{"compound": "InB2AlN4", "space_group": "P3m1", "method": "PET-OMAD-S (machine-learned potential)", "ΔE_f [eV/atom]": -0.50}
{"compound": "tetragonal NaLiLu2O4", "space_group": "I-4m2", "method": "MACE-MPA-0 (machine-learned potential)", "min. optical phonon freq. at Γ (imag. as negative) [cm⁻¹]": 96.40}
{"compound": "InSe", "space_group": "I4/mcm", "observed": "InSe (R3m): formation enthalpy = -118 kJ/mol (at 298 K)", "method": "LAK", "remark": "doubtful: it includes the strain energy of another functional's geometry", "ΔE_f [eV/atom]": -0.61}
{"compound": "orthorhombic SrPbHfTiO6", "space_group": "Pmmm", "system": "biaxial ε_∥ = -1.5%, (001) plane", "method": "PET-OMAD-S+D3(BJ) (machine-learned potential)", "energy relative to the unstrained structure [meV atom⁻¹]": 6.294, "average of the two in-plane principal stresses (tension taken as positive) [GPa]": -5.466}
{"compound": "cubic AlInGa6Sb8", "space_group": "F-43m", "system": "biaxial ε_∥ = +1%, (110) plane", "method": "DFT-PBE", "energy relative to the unstrained structure [meV atom⁻¹]": 1.610, "average of the two in-plane principal stresses (tension taken as positive) [GPa]": 0.904}
{"compound": "trigonal ZrSi4C5", "space_group": "P3m1", "method": "DFT-PBEsol", "theoretical bandgap [eV]": 0.86}
{"compound": "orthorhombic ordered Si0.5Ge0.5", "space_group": "Pmma", "system": "biaxial ε_∥ = +2.4%, (100) plane", "method": "DFT-PBE", "energy relative to the unstrained structure [meV atom⁻¹]": 13.31, "average of the two in-plane principal stresses (tension taken as positive) [GPa]": 3.887}
{"compound": "trigonal ordered Ga0.5Al0.5P", "space_group": "P3m1", "method": "DFT (LDA)", "cell volume per atom [Å3/atom]": 19.9}
{"compound": "orthorhombic CdHgSSe", "space_group": "Pmm2", "system": "biaxial ε_∥ = +3.6%, (001) plane", "method": "DFT-HSE06", "theoretical bandgap [eV]": 0.73}
{"compound": "tetragonal ordered Sn0.25Si0.75", "space_group": "P-4m2", "system": "[100], [001] shear strain component = +5.4%", "method": "GFN1-xTB (tight binding)", "energy relative to the unstrained structure [meV atom⁻¹]": 8.490, "shear stress σ_s [GPa]": 2.095}
{"compound": "Mn5S8", "space_group": "C2/m", "method": "DFT-PBEsol", "D_calc [g/cc]": 4.668, "avg. NN distance r_NN [Å]": 2.237, "length of lattice vector a [Å]": 10.19, "b [Å]": 6.594, "unit-cell edge length c [Å]": 5.623, "conventional unit-cell parameter β [deg]": 90.99}
{"compound": "orthorhombic FeCo2O4", "space_group": "Imma", "method": "PBE+U", "length of lattice vector a [Å]": 5.861, "b [Å]": 5.920, "unit-cell edge length c [Å]": 8.322}
{"compound": "CdCo2SnO6", "space_group": "R3", "method": "PBEsol+U", "theoretical bandgap [eV]": 1.52}
{"compound": "tetragonal FeMn2CGa", "space_group": "P4/mmm", "method": "DFT-PBE", "D_calc [g/cc]": 7.508, "avg. NN distance r_NN [Å]": 2.051, "length of lattice vector a [Å]": 3.813, "unit-cell edge length c [Å]": 3.764, "mean distance between the gallium site and the 12 closest atoms [Å]": 2.685}
{"compound": "orthorhombic ScGaAlN3", "space_group": "Imm2", "system": "biaxial ε_∥ = -1%, (001) plane", "method": "DFT-PBE", "min. optical phonon freq. at Γ (imag. as negative) [cm⁻¹]": 153.4, "average high-frequency dielectric constant": 7.946, "n_∞ (orientational average)": 2.819}
{"compound": "B1 magnesium oxide", "system": "+3% uniaxial deformation along [111]", "observed": "unstrained MgO (magnesia, Fm-3m): band gap = 7.8 eV", "method": "GW (G₀W₀@PBE)", "theoretical direct band gap [eV]": 6.473}
{"compound": "hexagonal YGa2", "space_group": "P6/mmm", "observed": "a = 4.197, c = 4.094 Å (polycrystal, powder X-ray diffraction)", "method": "DFT-PBEsol", "length of lattice vector a [Å]": 4.161, "unit-cell edge length c [Å]": 4.038, "D_calc [g/cc]": 6.263, "avg. NN distance r_NN [Å]": 2.648}
{"compound": "Sr2HfSnO6", "space_group": "I4/m", "method": "DFT-r2SCAN", "remark": "doubtful: it includes the strain energy of another functional's geometry", "ΔE_f [eV/atom]": -3.14}
{"compound": "trigonal SrAl2Si2", "space_group": "P-3m1", "observed": "a = 4.183, c = 7.41 Å (single crystal, 90 K, single-crystal diffraction)", "method": "DFT-PBE", "length of lattice vector a [Å]": 4.209, "unit-cell edge length c [Å]": 7.445, "D_calc [g/cc]": 2.875, "avg. NN distance r_NN [Å]": 2.667}
{"compound": "tetragonal ordered Mg0.5Zn0.5S", "space_group": "P4/mmm", "method": "DFT-PBEsol", "remark": "doubtful", "density of states N(E) averaged over approximately E_F ± 0.2 eV [states/eV per atom]": 0.044}
{"compound": "trigonal AgSn", "space_group": "P3m1", "method": "DFT-PBEsol", "remark": "doubtful", "density of states N(E) averaged over approximately E_F ± 0.2 eV [states/eV per atom]": 0.338}
{"compound": "matlockite-type SrFI", "method": "PBEsol+D3(BJ)", "average high-frequency dielectric constant": 3.245, "n_∞ (orientational average)": 1.801, "birefringence Δn (n_e − n_o)": -0.147}
{"compound": "ordered SnS0.5Se0.5", "system": "two-dimensional crystal", "method": "DFT-PBEsol", "EA [eV]": 3.37}
{"compound": "monoclinic ordered In0.5Ga0.5P", "space_group": "Cm", "system": "+1.5% uniaxial deformation along [100]", "method": "GFN1-xTB (tight binding)", "cell volume per atom [Å3/atom]": 24.2}
{"compound": "B6NP2As3", "space_group": "P3m1", "method": "DFT-r2SCAN", "D_calc [g/cc]": 4.294, "avg. NN distance r_NN [Å]": 1.912, "length of lattice vector a [Å]": 3.208, "unit-cell edge length c [Å]": 15.86, "average first-shell bond length around the B site [Å]": 1.965}
{"compound": "GeSb2Se4", "system": "two-dimensional crystal", "method": "rev-vdW-DF2", "ΔE_f [eV/atom]": -0.20}
{"compound": "orthorhombic MgCoBO4", "space_group": "Ccc2", "method": "PBE+U", "ΔE_f [eV/atom]": -2.32}
{"compound": "hexagonal ScCo4Si", "space_group": "P-6m2", "system": "biaxial ε_∥ = -1.2%, (0001) plane", "method": "PET-OMat-S (machine-learned potential)", "cell volume per atom [Å3/atom]": 12.7}
{"compound": "orthorhombic TaMo3As4", "space_group": "Cmc21", "method": "SCAN", "density of states N(E) averaged over approximately E_F ± 0.4 eV [states/eV per atom]": 0.537}
{"compound": "monoclinic ZnC2Se2", "space_group": "Pc", "system": "biaxial ε_∥ = -2.4%, (010) plane", "method": "DFT-PBEsol", "longest Zn–X distance (X = first-shell neighbor) [Å]": 2.474, "perpendicular strain ε_⊥ along the (010) normal [%]": 1.684}
{"compound": "hexagonal Fe2CoNi", "space_group": "P-6m2", "system": "biaxial ε_∥ = +2%, (11-20) plane", "method": "DFT-PBEsol", "net spin moment [μB/atom]": 1.70}
{"compound": "tetragonal Lu4Sb2O", "space_group": "I4/mmm", "method": "LAK", "density of states N(E) averaged over approximately E_F ± 0.2 eV [states/eV per atom]": 0.391}